Formula & Space group & Case & Method & Remark & Result & lab value \\
\hline
Ne & P6$_3$/mmc & - & HSEsol & doubtful & hole conductivity effective mass (directional harmonic mean) 6.004 m₀ & - \\
YPdAl5 & P4/mmm & - & PBEsol & - & E$_f$ -0.54 eV/atom & - \\
BaSr$_3$O$_3$ & Imm2 & -1% (001) biaxial strain & MACE-MPA-0 (machine-learned potential) & - & average volume per atom 28.7 Å^3/atom & - \\
SiGe$_{10}$C$_3$ & Imm2 & - & PBEsol & - & E$_f$ 0.60 eV/atom & - \\
Co$_4$Ag$_3$ & R$\bar{3}$m & +1.5% uniaxial strain parallel to [11$\bar{2}$0] & r²SCAN & - & mean density of states in a window of roughly ±0.2 eV centred on E$_F$ 0.612 states/eV per atom; spin polarisation in the vicinity of the Fermi level -58.39 %; largest local spin magnetic moment μ$_{spin}$ 1.998 Bohr magnetons; total energy per atom referenced to zero strain 1.418 meV per atom; uniaxial normal stress (compression negative) 2.204 GPa & - \\
Ge$_2$Si & P6$_3$/mmc & - & PBEsol & - & mean density of states in a window of roughly ±0.2 eV centred on E$_F$ 0.430 states/eV per atom & - \\
rhombohedral Sb$_2$Te$_3$ & R$\bar{3}$m & - & HSE06+D3 & - & average volume per atom 32.1 Å^3/atom & volume 31.24 Å³/atom (diffraction) \\
CoIrGe$_2$ & P2$_1$ & - & PBEsol & - & E$_f$ -0.24 eV/atom & - \\
VPdGa & P6$_3$/mmc & - & PET-OMat-S (machine-learned potential) & not the ground state & average volume per atom 14.7 Å^3/atom & - \\
K$_2$ZnCl$_2$Br$_2$ & I4/mmm & - & vdW-DF-cx & - & calculated direct band gap 2.954 eV & - \\
Ag3Cu3Ga2 & Pmmm & - & r²SCAN & - & lattice constant a 3.801 Å; lattice parameter b 3.967 Å; unit cell dimension c 7.730 Å; theoretical density 9.313 g/cm^3; avg. NN distance r$_{NN}$ 2.675 Å & - \\
Hg$_2$Zn$_5$Te$_7$ & I$\bar{4}$m2 & - & HSE06 & - & CBM effective mass 0.09 m₀ & - \\
TiSi & Pm$\bar{3}$m & - & HSE12s & - & average volume per atom 14.7 Å^3/atom & - \\
RbCuMnTe$_2$ & I$\bar{4}$m2 & -1.2% uniaxial strain parallel to [001] & r²SCAN & - & magnetic moment 1.00 μB/atom & - \\
Mn$_2$N & Pbcn & NSP calculation & PBEsol & - & lattice constant a 4.453 Å; lattice parameter b 5.218 Å; unit cell dimension c 4.557 Å; theoretical density 7.773 g/cm^3; avg. NN distance r$_{NN}$ 1.857 Å & Mn2N (phase not stated): density 6.51 g/cm³ (X-ray) \\
ordered TiP$_{0.25}$As$_{0.25}$Sb$_{0.5}$ & P2/m & - & HSE06 & - & mean density of states in a window of roughly ±0.2 eV centred on E$_F$ 0.429 states/eV per atom & - \\
Sr$_2$UPbO$_6$ & Fm$\bar{3}$m & - & PBEsol & - & hole conductivity effective mass (directional harmonic mean) 2.313 m₀ & - \\
RhPt2Cu4Ni & I4/mmm & -1.5% biaxial strain in the (001) plane, other dimensions held & r²SCAN & - & avg. NN distance r$_{NN}$ 2.584 Å; shortest center-to-vertex distance in the Cu coordination polyhedron 2.584 Å; longest Cu–X distance (X = first-shell neighbor) 2.617 Å & - \\
GdGa$_2$ & P6/mmm & +3% strain along [1$\bar{1}$00], no Poisson relaxation & PBEsol & - & magnetic moment 2.38 μB/atom & - \\
RbYbSe$_2$ & R$\bar{3}$m & +1% (0001) biaxial strain, out-of-plane dimension fixed & MACE-MPA-0 (machine-learned potential) & doubtful: it relaxed to a cell whose proportions differ from the given one's by over 8% & total energy per atom referenced to zero strain 1.193 meV per atom; half-trace of the in-plane stress tensor (compression negative) 0.562 GPa & - \\
C$_{12}$H$_4$I$_4$Te$_2$S$_4$ & P$\bar{1}$ & - & rVV10 & - & lowest optical phonon frequency at Γ (imaginary shown as negative) 22.26 cm-1 & - \\
Li$_3$CuBr$_6$ & R3 & - & PBEsol & - & E$_f$ -1.07 eV/atom & - \\
Al2B4N3As3 & Amm2 & on the lattice of Ga2B4N3As3 & HSE06+D3(BJ) & - & calculated direct band gap 1.442 eV; hole conductivity effective mass (directional harmonic mean) 0.463 m₀ & - \\
CrW$_2$CN$_2$ & I4/mmm & - & PBEsol & - & mean density of states in a window of roughly ±0.2 eV centred on E$_F$ 0.611 states/eV per atom; Voigt–Reuss–Hill shear modulus 163.5 GPa; Hill-averaged Young's modulus 426.0 GPa; C$_{11}$ 658.5 GPa; C$_{12}$ 236.9 GPa; C$_{13}$ 232.7 GPa & - \\
Cu$_4$CoAl$_5$ & P4/mmm & - & SevenNet-0 (machine-learned potential) & doubtful: it relaxed to a cell whose proportions differ from the given one's by over 8% & E$_f$ -0.30 eV/atom & - \\
AgAu2InBi2 & P-4m2 & - & LDA & - & mean density of states in a window of roughly ±0.2 eV centred on E$_F$ 0.402 states/eV per atom & - \\
Fe$_3$Ir$_2$Ni$_5$ & P3m1 & +3% uniaxial strain parallel to [0001] & PBEsol & doubtful & magnetic moment 1.04 μB/atom & - \\
TiSn$_2$NbSe$_8$ & P3m1 & -2% (0001) biaxial strain & HSE06+D3(BJ) & - & mean density of states in a window of roughly ±0.4 eV centred on E$_F$ 0.186 states/eV per atom; total energy per atom referenced to zero strain 9.414 meV per atom; half-trace of the in-plane stress tensor (compression negative) -3.486 GPa & - \\
CsCdP$_3$O$_6$ & R3 & - & MACE-MPA-0 (machine-learned potential) & - & lowest optical phonon frequency at Γ (imaginary shown as negative) 64.13 cm-1 & - \\
KAlO2 & Pbca & +1.6% biaxial strain in the (001) plane, other dimensions held & HLE16 & - & CBM effective mass 0.53 m₀ & - \\
Au$_4$Cu$_3$Hg & I4/mmm & lattice fixed to that of Au$_4$Cu$_3$Zn & HSE06 & - & mean density of states in a window of roughly ±0.2 eV centred on E$_F$ 0.238 states/eV per atom & - \\
β-CoGa & - & pressurized to 5 GPa & r²SCAN & - & average volume per atom 11.2 Å^3/atom & CoGa (Pm-3m) at ambient pressure: volume 11.92 Å³/atom (diffraction) \\